DFT results

At the PBEsol level, Fe4Pd4Pt5 in I4/m shows a lattice parameter a of 9.717 Å, a lattice parameter c of 3.849 Å, a density ρ of 14.85 g/cm³ and a mean nearest-neighbor separation of 2.617 Å. According to rev-vdW-DF2, ordered Sn0.25Si0.75AsS in P1, triclinic has a lattice parameter a of 6.430 Å, a unit cell dimension b of 6.778 Å, a lattice parameter c of 7.563 Å, a density ρ of 3.622 g/cm³ and a mean nearest-neighbor separation of 2.287 Å. At the HSE06 level, pyrite-type SiO2 shows a lattice parameter a of 4.429 Å, a density ρ of 4.592 g/cm³, a mean nearest-neighbor separation of 1.810 Å and a d_min(Si–any atom) of 1.810 Å. Experimentally, SiO2 (hexagonal) has a density of 2650 kg/m³ (298 K). At the rVV10 level, C4H2N2Se4 in P2_1/c, monoclinic (at a pressure of 4.5 GPa) shows a lattice parameter a of 4.087 Å, a unit cell dimension b of 11.56 Å, a lattice parameter c of 6.987 Å, a density ρ of 4.070 g/cm³, a mean nearest-neighbor separation of 1.424 Å and an avg. 1NN shell distance (Se site) of 1.869 Å. At the r2SCAN level, γ-TiAl shows a lattice parameter a of 2.814 Å, a lattice parameter c of 4.053 Å, a density ρ of 3.871 g/cm³, a mean nearest-neighbor separation of 2.814 Å, a minimum first-shell distance around Ti of 2.814 Å and a largest Ti–ligand distance in the first coordination shell of 2.840 Å. Experimentally, TiAl (tetragonal P4/mmm) has a = 2.826, c = 4.074 Å (phase in multiphase Dy-doped Ti-Al alloy, XRD Rietveld refinement). Experimentally, TiAl (γ, L1_0, P4/mmm) has a density of 3.837 g/cm³. At the r2SCAN level, Lu2NO in R-3m, rhombohedral shows a lattice parameter a of 3.326 Å, a lattice parameter c of 16.35 Å, a density ρ of 12.08 g/cm³ and a mean nearest-neighbor separation of 2.338 Å. According to r2SCAN, Sc8ZrN6 in R-3, rhombohedral (at a pressure of 1.5 GPa) has a lattice parameter a of 5.557 Å, a lattice parameter c of 23.67 Å, a density ρ of 4.210 g/cm³ and a mean nearest-neighbor separation of 2.189 Å. According to r2SCAN+D3(BJ), PdNb2S6 in C2/m, monoclinic has a lattice parameter a of 11.80 Å, a unit cell dimension b of 3.276 Å, a lattice parameter c of 9.938 Å, a density ρ of 4.642 g/cm³, a mean nearest-neighbor separation of 2.399 Å and a ∠(a, c) of the conventional cell of 115.5 °. At the PBEsol level, Pb2Cr3As2O2 in I-4m2, tetragonal (-2% (001) biaxial strain) shows a lattice parameter a of 3.837 Å, a lattice parameter c of 20.30 Å, a density ρ of 8.363 g/cm³, a mean nearest-neighbor separation of 2.306 Å, a minimum first-shell distance around Pb of 2.561 Å and a largest Pb–ligand distance in the first coordination shell of 2.918 Å. According to r2SCAN+D3(BJ), Sn2SSe3 in P-1 has a lattice parameter a of 6.642 Å, a unit cell dimension b of 7.564 Å, a lattice parameter c of 7.565 Å, a density ρ of 5.414 g/cm³ and a mean nearest-neighbor separation of 2.645 Å. According to r2SCAN+rVV10, RuC4O4 in Ibam, orthorhombic has a lattice parameter a of 6.726 Å, a unit cell dimension b of 13.88 Å, a lattice parameter c of 5.718 Å, a density ρ of 2.651 g/cm³ and a mean nearest-neighbor separation of 1.238 Å. Experiment gives RuC4O4 (Ibam) a = 7.06 Å (295 K, powder X-ray diffraction, on the paper's own axes). At the r2SCAN level, HfTaV2O6 in R3, rhombohedral (at a pressure of 20 GPa) shows a lattice parameter a of 4.989 Å, a lattice parameter c of 14.46 Å, a density ρ of 8.907 g/cm³, a mean nearest-neighbor separation of 1.999 Å, a minimum first-shell distance around V of 2.000 Å and a largest V–ligand distance in the first coordination shell of 2.077 Å. According to r2SCAN, ordered HgGeP0.5As1.5 in C2, monoclinic (+1% (001) biaxial strain) has a lattice parameter a of 8.457 Å, a unit cell dimension b of 11.37 Å, a lattice parameter c of 8.316 Å, a density ρ of 6.665 g/cm³, a mean nearest-neighbor separation of 2.463 Å and a minimum first-shell distance around As of 2.444 Å. At the PBEsol level, L12 CrPt3 in Pm-3m shows a lattice parameter a of 3.860 Å, a density ρ of 18.40 g/cm³, a mean nearest-neighbor separation of 2.729 Å, a minimum first-shell distance around Pt of 2.729 Å and a largest Pt–ligand distance in the first coordination shell of 2.729 Å. As measured, it has a = 3.873 Å (diffraction). According to PBEsol, wolframite-type MgWO4 (uniaxial [100] strain of +1.5%) has a lattice parameter a of 4.759 Å, a unit cell dimension b of 5.651 Å, a lattice parameter c of 4.916 Å, a density ρ of 6.836 g/cm³, a mean nearest-neighbor separation of 1.884 Å and a minimum first-shell distance around W of 1.806 Å. Experiment gives MgWO4 (P2/c) a = 4.689, b = 5.675, c = 4.929 Å (on the paper's own axes). Experiment gives unstrained MgWO4 (P2/c) a density of 6.89 g/cm³. At the r2SCAN level, Ba2GaSe in Cmcm, orthorhombic shows a lattice parameter a of 4.779 Å, a unit cell dimension b of 27.33 Å, a lattice parameter c of 4.549 Å, a density ρ of 4.734 g/cm³, a mean nearest-neighbor separation of 3.141 Å and a minimum first-shell distance around Ba of 3.282 Å. At the HSE06+D3 level, COS in R3m shows a lattice parameter a of 6.358 Å, a lattice parameter c of 5.883 Å, a density ρ of 1.453 g/cm³, a mean nearest-neighbor separation of 1.290 Å, a minimum first-shell distance around O of 1.162 Å and a largest O–ligand distance in the first coordination shell of 1.162 Å. In experiments on it, a = 6.21, c = 5.87 Å (F0_2, below 135 K). At the r2SCAN level, ordered Si0.5Sn0.5 in Cm, monoclinic shows a lattice parameter a of 11.70 Å, a unit cell dimension b of 4.236 Å, a lattice parameter c of 14.24 Å, a density ρ of 4.145 g/cm³, a mean nearest-neighbor separation of 2.504 Å and a ∠(a, c) of the conventional cell of 91.20 °. At the rVV10 level, C14H10Br4FeS9 in P-1, triclinic shows a lattice parameter a of 7.672 Å, a unit cell dimension b of 8.839 Å, a lattice parameter c of 19.42 Å, a density ρ of 2.345 g/cm³, a mean nearest-neighbor separation of 1.484 Å and a minimum first-shell distance around Fe of 2.358 Å. At the r2SCAN level, Pd4CuIn5 in P3m1 (-1% biaxial strain in the (0001) plane) shows a lattice parameter a of 3.197 Å, a lattice parameter c of 20.95 Å, a density ρ of 9.522 g/cm³, a mean nearest-neighbor separation of 2.724 Å, a minimum first-shell distance around In of 2.706 Å and a largest In–ligand distance in the first coordination shell of 2.785 Å. According to r2SCAN, NbIrGa5 in P4/mmm, tetragonal (at a pressure of 15 GPa) has a lattice parameter a of 4.069 Å, a lattice parameter c of 6.323 Å, a density ρ of 10.05 g/cm³, a mean nearest-neighbor separation of 2.527 Å, a minimum first-shell distance around Ga of 2.453 Å and a largest Ga–ligand distance in the first coordination shell of 2.877 Å. At the r2SCAN level, Au in Fm-3m (+1.5% biaxial strain in the (111) plane) shows a lattice parameter a of 4.138 Å, a density ρ of 18.49 g/cm³, a mean nearest-neighbor separation of 2.889 Å, a minimum first-shell distance around Au of 2.889 Å, a largest Au–ligand distance in the first coordination shell of 2.961 Å and a lattice strain Δd/d0 of the (111) planes of -2.242 %. When unstrained Au (ccp, Fm-3m) is measured, the density is 19.32 g/cm³ (293 K). When unstrained Au (fcc, Fm-3m) is measured, a = 4.08 Å. According to r2SCAN, Nb2CoIrNi8 in P-4m2, tetragonal has a lattice parameter a of 4.661 Å, a lattice parameter c of 6.588 Å, a density ρ of 10.52 g/cm³ and a mean nearest-neighbor separation of 2.446 Å. According to r2SCAN, Cu3AsS2Se2 in Fmm2, orthorhombic (+1.6% (100) biaxial strain) has a lattice parameter a of 7.486 Å, a unit cell dimension b of 7.826 Å, a lattice parameter c of 10.97 Å, a density ρ of 5.041 g/cm³, a mean nearest-neighbor separation of 2.319 Å and a minimum first-shell distance around Se of 2.414 Å.